Calculated properties

- Ca3Zr2TiN6 (C2/m, #12): HSE06 calculated band gap 1.21 eV
- Al5N4Sb (I-4m2, #119): AM05 calculated band gap 0.00 eV
- Hf2Ge (I4/mcm, #140), +3% uniaxial deformation along [100]: rev-vdW-DF2 volume 19.4 A^3/atom
- Sr2HfO4 (Pbam, #55), +3% biaxial strain in (001), no Poisson relaxation: GGA-PBEsol calculated band gap 3.35 eV
- Ca2TiO4 (Pbam, #55): r²SCAN heat of formation -3.35 eV/atom
- scheelite LuNbO4 (I4_1/a, #88): mBEEF calculated band gap 4.26 eV
- Cd3Sc3Bi3SeS2 (Cm, #8): LDA electronic DOS in a window of about ±0.4 eV centered on the Fermi energy 0.442 states/eV per atom
- Hg2SnSiAs4 (I-4): HSE06 calculated band gap 0.00 eV
- Ti2SiC MAX phase: r²SCAN+SOC electronic DOS in a window of about ±0.2 eV centered on the Fermi energy 0.379 states/eV per atom
- Hf2RhGa (P4/mmm, #123): HISS electronic DOS in a window of about ±0.2 eV centered on the Fermi energy 0.629 states/eV per atom, mean Fermi velocity ⟨v_F⟩ 4.956 10⁵ m/s
- TaNb2Cu6In3 (Cmmm, #65): r²SCAN heat of formation 0.06 eV/atom
- HfTa2VC2 (Pm, #6): r²SCAN+SOC calculated band gap 0.00 eV
- RbMgTlF4 (I4mm, #107), +1.2% biaxial strain parallel to (001): r²SCAN unit-cell edge length a 4.079 Å, c-axis lattice parameter 13.91 Å, ρ 5.599 g cm⁻³, mean nearest-neighbour (NN) spacing 2.241 Å, shortest Tl–neighbor distance in the first coordination shell 2.854 Å, d_max from Tl to its first coordination shell 2.976 Å
- W3MoS7O (Pm): r²SCAN+D3(BJ) reciprocal of the direction-averaged inverse hole effective mass 0.713 m₀, highest Γ-point phonon frequency of the simulation cell 574.4 cm-1, enthalpy of mixing ΔH_mix from the Pmm2 end members W3MoS8 and W3MoO8 43.90 meV/atom
- Fe6Ni3Si2Ge (Imm2, #44): MS1 net spin moment 1.30 μB/atom
- Zr2MoC (P-6m2, #187): r²SCAN+SOC volume 16.8 A^3/atom
- Pt2ZnB (Imma, #74): HSE12s volume 14.0 A^3/atom
- Hf2ZrSe5Te (Cm, #8): r²SCAN+D3(BJ) volume 26.5 A^3/atom
- α-GeTe, +3% uniaxial deformation along [11-20]: GGA-PBEsol volume 26.5 A^3/atom [observed: unstrained GeTe (Fm-3m): volume 27.16 Å³/atom (diffraction)]
- MoNi2Ga (P4/mmm, #123): r²SCAN (remark: doubtful) mean Fermi velocity ⟨v_F⟩ 3.497 10⁵ m/s
- LiCuIn2Te4 (I-42m, #121): GGA-PBEsol (remark: without LO-TO splitting) highest optical phonon frequency at Γ 349 cm-1
- CaMg2CdO4 (Cmmm): HSE06 calculated band gap 3.80 eV
- ordered Hf0.5Ti0.5WO4 (Imm2, #44): TASK electronic DOS in a window of about ±0.4 eV centered on the Fermi energy 0.313 states/eV per atom
- Sc6GaN7 (Immm, #71): GGA-PBEsol heat of formation -1.77 eV/atom